crystal  space group  system  theory  remark  result  experiment
YScV2O8  I-4m2  -  LDA  doubtful: it includes the strain energy of another functional's geometry  energy of mixing from YVO4 and ScVO4 in the I41/amd structure 15.69 meV/atom  -
BaAu2P4  Fddd  under biaxial strain of +2% in the (010) plane, other dimensions fixed  HSE06  without LO-TO splitting  highest zone-center phonon frequency 466 cm-1  -
MgLaPd2Al  I-4m2  -  PET-OMat-S (machine-learned potential)  -  formation energy -0.74 eV/atom  -
CaFe2O4-type SrSc2O4  -  -  HSE12s  -  volume 12.3 Å³/atom  -
CuAuHgSiSe4  I-4  -  r²SCAN  -  volume 23.9 Å³/atom  -
Mo4W  P-1  -  r²SCAN  -  lattice constant a 3.157 Å; lattice constant b 5.225 Å; lattice constant c 5.229 Å; density 12.02 g/cm³; mean distance to the nearest neighbour 2.727 Å; mean distance from W to its 8 nearest neighbours 2.732 Å  -
CoGe2  Cmce  +1.8% [001]/[100] shear strain  CHGNet 0.3.0 (machine-learned potential)  -  lowest optical phonon at the zone centre (negative if imaginary) 38.20 cm⁻¹  -
CsBaSrO6I  R3  -  PBEsol  -  formation energy -1.77 eV/atom  -
Li2CdSnS4  I-42m  under biaxial strain of +3% in the (001) plane, other dimensions fixed  PBEsol+D3(BJ)  -  energy relative to the unstrained cell 12.02 meV/atom; mean in-plane stress, positive in tension 2.904 GPa  -
Ba2LaTaO6  C2/m  -  r2SCAN+D3(BJ)  doubtful: it includes the strain energy of another functional's geometry  formation energy -3.42 eV/atom  -
Zr3NbGa2N2  P3m1  -  r2SCAN+SOC  -  volume 15.6 Å³/atom  -
AlB4N4P  R3m  -  HSE06  -  calculated smallest direct gap 2.355 eV  -
NaTiFeBiO6  R3  -  PBEsol  doubtful  bulk modulus 129 GPa  -
In2GaAl2N5  R3m  uniaxial ε_[1-100] = +2%, ε_⊥ = 0  r²SCAN  without LO-TO splitting  highest zone-center phonon frequency 820 cm-1  -
Cu2ZnI4  P-42m  -  AM05  doubtful  mean electron effective mass 0.25 m_e  -
Au2SiTe3  Cmc21  -  rVV10  -  lowest optical phonon at the zone centre (negative if imaginary) 20.22 cm⁻¹  -
In4LaCd  P4/mmm  -  HSE06  -  calculated band gap 0.00 eV  -
K2YBiS4  P2/m  +0.75% strain applied along the [100] axis  HSE06  -  calculated smallest direct gap 2.979 eV; energy relative to the unstrained cell 0.355 meV/atom; uniaxial stress, positive in tension 0.572 GPa  -
Sr4SbCl5  Immm  -  evGW@r2SCAN  -  calculated band gap 3.26 eV  -
Ba2TlSbO6  I4/m  -  PBEsol  without LO-TO splitting  highest zone-center phonon frequency 671 cm-1  -
wurtzite CdS  P63mc  -  HSE06  -  calculated smallest direct gap 2.216 eV  band gap = 2.42 eV (hexagonal)
hexagonal FeGe  P6/mmm  -  r²SCAN  -  density of states within about 0.2 eV of the Fermi level 0.505 states/eV per atom; spin polarisation near the Fermi level 0.56 %; largest spin moment on one atom 2.438 μB  ordered moment = 1.7 μB (hexagonal, for Fe, neutron diffraction)
AgAlSe2  I-42d  constrained to the AgAlS2 lattice  r²SCAN  -  calculated band gap 2.31 eV  unstrained AgAlSe2 (I-42d): band gap = 2.7 eV (powder, diffuse reflectance)
Zn2HfSnO6  R3  -  GW (G0W0@PBEsol)  -  calculated smallest direct gap 4.259 eV  -